Simulation summary

Task: estimate the PBEsol result for Cd$_{3}$BeTeSe$_{3}$ in R3m.
Answer: formation energy from the elements -0.5 eV per atom

Q: What does PBEsol give for Co substituting for Fe in K2FeC4O4 in Fddd (1 in 4)?
A: The energy of substitution is 2.2 eV.

Task: estimate the HSEsol result for perovskite CoNaF$_{3}$ (remark: not the ground state).
Answer: largest local magnetic moment (spin contribution) 2.742 μ_B
Experimentally, it has an ordered moment of 2.89 μB (for Co, 4 K, powder neutron diffraction).

Task: estimate the N12 result for a germanium atom occupying an aluminum lattice site ($\mathrm{Ge_{Al}}$) in AlInMgSe$_{4}$ in I$\bar{4}$ (1/8 substitution) (remark: doubtful: it includes the strain energy of another functional's geometry).
Answer: energy of substitution 2.1 eV

Task: estimate the r2SCAN result for NbCs$_{2}$Cl$_{4}$I$_{2}$ in I4/mmm.
Answer: cell parameter a 7.870 Å and unit cell dimension c 10.43 Å

Task: estimate the r2SCAN+D3(BJ) result for the (11$\bar{2}$0) surface plane of 3R-copper aluminum oxide (8.5-Å-thick slab).
Answer: surface energy γ 1.8 J m-2

Task: estimate the PBEsol result for Ga substituting for Te in α-TeO2 in P41212 (1 in 8) (remark: doubtful: the moment doesn't fit the electron count, so bands are partly filled on this k-mesh).
Answer: calculated widest band gap in the vicinity of the Fermi level 2.582 eV and calculated energy of the lowest unoccupied state relative to the highest occupied state 0.000 eV
Experimentally, TeO2 (P41212) has an optical gap of 3.69 eV (from a Tauc plot for an indirect gap, at room temperature, by diffuse reflectance, on a powder).

Task: estimate the r2SCAN-L result for the (11$\bar{2}$0) surface plane of CuRh$_{3}$ in P$\bar{6}$m2 (8.0-Å-thick slab).
Answer: E$_{vac}$ − E$_{F}$ 4.4 eV